Computed values

r²SCAN+U run on Cu5O2(PO4)2 in P-1 finished: largest site-resolved magnetic moment = 0.70 μ_B, μ0M = 0.00 T, magnetic energy difference ΔE = E_other − EFM (lowest-energy other order) = -16 meV per magnetic atom
DFT-r2SCAN run on orthorhombic V4AlSn in Cmmm, #65 finished: largest site-resolved magnetic moment = 1.40 μ_B, μ0M = 0.00 T, absolute spin polarisation at the Fermi level = 0.00 %, magnetic energy difference ΔE = E_other − EFM (lowest-energy other order) = -31 meV per magnetic atom
r²SCAN+U run on monoclinic K2CoO2 in P2_1/c, #14 finished: largest site-resolved magnetic moment = 2.29 μ_B, μ0M = 0.00 T, magnetic energy difference ΔE = E_other − EFM (lowest-energy other order) = -53 meV per magnetic atom
DFT-r2SCAN run on monoclinic Ca8MnFe2N8 in C2/m, #12 finished: largest site-resolved magnetic moment = 3.22 μ_B, μ0M = 0.04 T, absolute spin polarisation at the Fermi level = 100 %, magnetic energy difference ΔE = E_other − EFM (lowest-energy other order) = -59 meV per magnetic atom
r²SCAN+U run on orthorhombic GdV2O4 in Fddd, #70 finished: largest site-resolved magnetic moment = 6.83 μ_B, μ0M = 0.00 T, magnetic energy difference ΔE = E_other − EFM (lowest-energy other order) = -66 meV per magnetic atom
DFT-r2SCAN run on monoclinic CrNbO4 in C2/m, #12 finished: largest site-resolved magnetic moment = 2.33 μ_B, μ0M = 0.00 T, magnetic energy difference ΔE = E_other − EFM (lowest-energy other order) = -4 meV per magnetic atom
DFT-r2SCAN run on cuspidine-type Gd4Ga2O9 (remark: the magnetic order is undecided) finished: largest site-resolved magnetic moment = 6.86 μ_B, μ0M = 0.00 T, magnetic energy difference ΔE = E_other − EFM (lowest-energy other order) = -3 meV per magnetic atom
DFT-r2SCAN run on monoclinic LiGd2RuO6 in P2_1/c, #14 finished: largest site-resolved magnetic moment = 6.86 μ_B, μ0M = 0.00 T, magnetic energy difference ΔE = E_other − EFM (lowest-energy other order) = -13 meV per magnetic atom
DFT-r2SCAN run on orthorhombic Li4SrGa in Pmma, #51 (remark: the magnetic order is undecided) finished: largest site-resolved magnetic moment = 0.08 μ_B, μ0M = 0.03 T, absolute spin polarisation at the Fermi level = 14 %
DFT-r2SCAN run on tetragonal Cu2ZrAl in P4/mmm, #123 (remark: the magnetic order is undecided) finished: largest site-resolved magnetic moment = 0.35 μ_B, μ0M = 0.00 T, absolute spin polarisation at the Fermi level = 0.00 %, magnetic energy difference ΔE = E_other − EFM (lowest-energy other order) = -4 meV per magnetic atom
DFT-r2SCAN run on monoclinic Sr2FeTaO6 in P2_1/c, #14 finished: largest site-resolved magnetic moment = 3.94 μ_B, μ0M = 0.00 T, magnetic energy difference ΔE = E_other − EFM (lowest-energy other order) = -31 meV per magnetic atom
DFT-r2SCAN run on L21 Co2ZrAl finished: largest site-resolved magnetic moment = 1.27 μ_B, μ0M = 0.00 T, absolute spin polarisation at the Fermi level = 0.00 %, magnetic energy difference ΔE = E_other − EFM (lowest-energy other order) = -56 meV per magnetic atom [measured: saturation moment per atom = 0.1975 μB]
r²SCAN+U run on T′-Pr2CuO4 (remark: 4f moments left out) finished: largest site-resolved magnetic moment = 0.56 μ_B, μ0M = 0.00 T, magnetic energy difference ΔE = E_other − EFM (lowest-energy other order) = -156 meV per magnetic atom [measured: ordered moment = 0.4 μB (for Cu, neutron diffraction)]
r²SCAN+rVV10 run on BiMnO3 in Pnma finished: largest site-resolved magnetic moment = 3.42 μ_B, μ0M = 0.79 T, absolute spin polarisation at the Fermi level = 100 %, magnetic energy difference ΔE = E_other − EFM (lowest-energy other order) = 33 meV per magnetic atom [measured: BiMnO3 (monoclinic distorted perovskite, C2/c): saturation moment per atom = 0.72 μB (ceramic, 5 K, magnetometry); BiMnO3 (monoclinic perovskite, C2): ordered moment = 3.2 μB (for Mn, 20 K, neutron powder diffraction)]
DFT-r2SCAN run on MnCo5 in P-62m finished: largest site-resolved magnetic moment = 3.39 μ_B, μ0M = 2.16 T, absolute spin polarisation at the Fermi level = 60 %, magnetic energy difference ΔE = E_other − EFM (lowest-energy other order) = 35 meV per magnetic atom
DFT-r2SCAN run on monoclinic Ba3TaO6 in C2/m, #12 (remark: the magnetic order is undecided) finished: largest site-resolved magnetic moment = 0.25 μ_B, μ0M = 0.07 T, absolute spin polarisation at the Fermi level = 100 %, magnetic energy difference ΔE = E_other − EFM (lowest-energy other order) = 1 meV per magnetic atom
DFT-r2SCAN run on orthorhombic NiIrO4 in Cmmm, #65 finished: largest site-resolved magnetic moment = 1.47 μ_B, μ0M = 0.00 T, absolute spin polarisation at the Fermi level = 0.00 %, magnetic energy difference ΔE = E_other − EFM (lowest-energy other order) = -16 meV per magnetic atom
DFT-r2SCAN run on rhombohedral NiHfF6 in R-3, #148 finished: largest site-resolved magnetic moment = 1.74 μ_B, μ0M = 0.00 T, magnetic energy difference ΔE = E_other − EFM (lowest-energy other order) = -2 meV per magnetic atom
DFT-r2SCAN run on tetragonal BiCo2O6 in P4_2/mnm, #136 finished: largest site-resolved magnetic moment = 1.22 μ_B, μ0M = 0.35 T, absolute spin polarisation at the Fermi level = 6 %, magnetic energy difference ΔE = E_other − EFM (lowest-energy other order) = 28 meV per magnetic atom
DFT-r2SCAN run on monoclinic Co3Pt8 in C2/m, #12 finished: largest site-resolved magnetic moment = 2.29 μ_B, μ0M = 0.66 T, absolute spin polarisation at the Fermi level = 37 %, magnetic energy difference ΔE = E_other − EFM (lowest-energy other order) = 8 meV per magnetic atom
DFT-r2SCAN run on orthorhombic ZrFe3Si2 in Pmmn, #59 finished: largest site-resolved magnetic moment = 2.76 μ_B, μ0M = 0.77 T, absolute spin polarisation at the Fermi level = 3 %, magnetic energy difference ΔE = E_other − EFM (lowest-energy other order) = -25 meV per magnetic atom
r²SCAN+U run on triclinic NiV2O4(SO3)2 in P-1, #2 finished: largest site-resolved magnetic moment = 1.71 μ_B, μ0M = 0.00 T, magnetic energy difference ΔE = E_other − EFM (lowest-energy other order) = -2 meV per magnetic atom
r²SCAN+U run on triclinic Sr6MnSc(BO3)6 in P-1, #2 (remark: the magnetic order is undecided) finished: largest site-resolved magnetic moment = 3.38 μ_B, μ0M = 0.12 T, magnetic energy difference ΔE = E_other − EFM (lowest-energy other order) = 0.0 meV per magnetic atom
r²SCAN+U+rVV10 run on orthorhombic KMnBr3 in Pnma, #62 finished: largest site-resolved magnetic moment = 4.51 μ_B, μ0M = 0.00 T, magnetic energy difference ΔE = E_other − EFM (lowest-energy other order) = -1 meV per magnetic atom
DFT-r2SCAN run on Ca2MnO4 in I4/mmm finished: largest site-resolved magnetic moment = 2.35 μ_B, μ0M = 0.00 T, magnetic energy difference ΔE = E_other − EFM (lowest-energy other order) = -84 meV per magnetic atom [measured: ordered moment = 2 μB (tetragonal, for Mn, 4.2 K)]
r²SCAN+rVV10 run on orthorhombic Ho3Ga4 in Immm, #71 (remark: 4f moments left out; the magnetic order is undecided) finished: largest site-resolved magnetic moment = 0.11 μ_B, μ0M = 0.05 T, absolute spin polarisation at the Fermi level = 28 %
DFT-r2SCAN run on tetragonal ScTaGe in P4/nmm, #129 finished: largest site-resolved magnetic moment = 0.25 μ_B, μ0M = 0.12 T, absolute spin polarisation at the Fermi level = 24 %, magnetic energy difference ΔE = E_other − EFM (lowest-energy other order) = 7 meV per magnetic atom
DFT-r2SCAN run on monoclinic Mn2CrI4Br2 in C2/m, #12 finished: largest site-resolved magnetic moment = 4.48 μ_B, μ0M = 0.00 T, magnetic energy difference ΔE = E_other − EFM (lowest-energy other order) = -4 meV per magnetic atom
DFT-r2SCAN run on tetragonal Ca5Ga3 in I4/mcm, #140 (remark: the magnetic order is undecided) finished: largest site-resolved magnetic moment = 0.08 μ_B, μ0M = 0.01 T, absolute spin polarisation at the Fermi level = 12 %, magnetic energy difference ΔE = E_other − EFM (lowest-energy other order) = 4 meV per magnetic atom
DFT-r2SCAN run on monoclinic Fe5B2 in C2/c, #15 finished: largest site-resolved magnetic moment = 2.55 μ_B, μ0M = 1.98 T, absolute spin polarisation at the Fermi level = 30 %, magnetic energy difference ΔE = E_other − EFM (lowest-energy other order) = 157 meV per magnetic atom
DFT-r2SCAN run on hexagonal HfCoGa in P-62m, #189 (remark: the magnetic order is undecided) finished: largest site-resolved magnetic moment = 0.90 μ_B, μ0M = 0.07 T, absolute spin polarisation at the Fermi level = 0.00 %, magnetic energy difference ΔE = E_other − EFM (lowest-energy other order) = -19 meV per magnetic atom
r²SCAN+U run on inverse trirutile Cr2WO6 in P4_2/mnm, #136 finished: largest site-resolved magnetic moment = 2.40 μ_B, μ0M = 0.00 T, magnetic energy difference ΔE = E_other − EFM (lowest-energy other order) = -10 meV per magnetic atom [measured: ordered moment = 2.1 μB (tetragonal, for Cr, neutron diffraction)]